GGA-PBEsol gives CaCu2SeS (space group C2/m) a mh* (harmonic average over directions) of 0.282 m_0, a VRH shear modulus G of 35.74 GPa, a VRH Young's modulus of 93.28 GPa, a frequency of the highest optical mode at Γ in the computed cell of 290.9 cm-1, a CaCu2S2–CaCu2Se2 mixing energy (P-3m1 endmembers as reference) of 1.925 meV/atom and a Poisson's ratio (Hill) of 0.305.
HSE12s predicts that LiSe8 (space group C2) has a density of electronic states g(E) within roughly 0.2 eV on either side of the Fermi level of 0.224 states/eV per atom.
PBEsol+DMFT gives Pt7CoGe2 (space group Cm) a largest long-lived d-shell local moment in the paramagnetic state of 1.548 μ_B, a largest instantaneous d-shell magnetic moment of 1.812 μ_B and an effective mass enhancement of 3.429.
r²SCAN+SOC gives cubic perovskite strontium ferrate(IV) (space group Pm-3m) (uniaxial strain ∥ [001]: +4.5%, transverse dimensions constant) a density of electronic states g(E) within roughly 0.2 eV on either side of the Fermi level of 0.150 states/eV per atom, a maximum site-projected spin moment of 3.424 μ_B and a largest magnitude of the atomic orbital moment μL of 0.010 μ_B. In experiments on SrFeO3 (Pm-3m), the ordered moment is 2.96 μB (for Fe, at 2 K, by neutron diffraction, on a single crystal).
HSEsol gives fcc calcium (space group Fm-3m) a calculated band gap Eg of 0.0 eV. When Ca (Fm-3m) is measured, the band gap is 0 eV (fcc, a metal, no gap).
MS1 predicts that ordered AlAs0.75Sb0.25 (space group Pmm2) has a ΔEf of -0.5 eV atom⁻¹.
GGA-PBEsol gives Nb8Ta3W (space group C2/m) a volume per atom of 17 Å3/atom.
HSEsol gives Pt2Ta (space group Immm) (at p = 6 GPa) a density of electronic states g(E) within roughly 0.2 eV on either side of the Fermi level of 0.390 states/eV per atom and a Fermi velocity averaged over the Fermi surface of 7.937 10⁵ m/s.